DFT results

With rVV10, we obtain for C18H12N4 [#2] (at 1 GPa) a volume of 9.8 Å³ per atom. In experiments on C18H12N4 (P-1) at ambient pressure, the volume is 11.19 Å³/atom (295 K, diffraction). Calculations on PbZrO3 [P21/m] with DFT-PBEsol yield a calculated smallest direct gap of 2.888 eV.